Simulation summary

Sr2Mg2PdPtSi4 [C222], under biaxial strain of +1.5% in the (100) plane by r2SCAN+SOC => electronic density of states near the Fermi level (within about 0.2 eV) 0.307 states/eV per atom, strain energy per atom 4.691 meV atom⁻¹, average in-plane stress (σ_xx + σ_yy)/2 (tensile > 0) 2.520 GPa
Pt5Ni [P4/mmm] by AM05 => electronic density of states near the Fermi level (within about 0.2 eV) 1.741 states/eV per atom, spin polarization ratio near the Fermi energy -7.38 %, largest atomic spin magnetic moment 0.464 μ_B
Mo2W5 [R-3m] by r2SCAN+SOC => electronic density of states near the Fermi level (within about 0.2 eV) 0.421 states/eV per atom
VPt [Pm-3m] by r2SCAN => electronic density of states near the Fermi level (within about 0.2 eV) 1.295 states/eV per atom, avg. Fermi velocity v_F 3.595 10⁵ m/s, spin polarization ratio near the Fermi energy 57.21 %, largest atomic spin magnetic moment 2.055 μ_B, energy relative to the Pmma phase 207.0 meV atom⁻¹
LaFe2Al [R-3m] by r2SCAN => electronic density of states near the Fermi level (within about 0.2 eV) 0.650 states/eV per atom, avg. Fermi velocity v_F 3.355 10⁵ m/s, spin polarization ratio near the Fermi energy -16.62 %, largest atomic spin magnetic moment 2.471 μ_B
Mo2SiGe3 [Amm2] by SCAN => electronic density of states near the Fermi level (within about 0.2 eV) 0.104 states/eV per atom
HfV4 [C2/m], lattice fixed to that of HfNb4 by r2SCAN => electronic density of states near the Fermi level (within about 0.2 eV) 1.752 states/eV per atom
TiRuNiAl [F-43m] by r2SCAN => electronic density of states near the Fermi level (within about 0.2 eV) 0.713 states/eV per atom, avg. Fermi velocity v_F 3.392 10⁵ m/s
Sc2HfAu2 [P-3m1] by r2SCAN => electronic density of states near the Fermi level (within about 0.2 eV) 0.930 states/eV per atom, direction-averaged Drude plasma frequency 2.935 eV, Drude ħω_p (ab-plane component) 3.255 eV, c-axis Drude plasma frequency 2.159 eV, ρ_0λ averaged over transport directions 19.37 10⁻¹⁶ Ω m², product of resistivity and electron mean free path in the ab plane 16.29 10⁻¹⁶ Ω m²
Sc3AuIn2 [P4/mmm] by LAK => electronic density of states near the Fermi level (within about 0.2 eV) 0.725 states/eV per atom
Si3C [Pmn21], under biaxial strain of -1.5% in the (100) plane by GFN1-xTB (tight binding) => electronic density of states near the Fermi level (within about 0.2 eV) 0.033 states/eV per atom, strain energy per atom 5.890 meV atom⁻¹, average in-plane stress (σ_xx + σ_yy)/2 (tensile > 0) -4.050 GPa
Pd2Si [P4/nmm] by PBEsol => electronic density of states near the Fermi level (within about 0.2 eV) 0.136 states/eV per atom, VRH shear modulus G 59.56 GPa, E_VRH 161.8 GPa, direction-averaged Drude plasma frequency 3.423 eV, Drude ħω_p (ab-plane component) 3.522 eV, c-axis Drude plasma frequency 3.218 eV [experiment: Pd2Si (P-62m): plasma energy = 2.8 eV (Drude fit to optical constants)]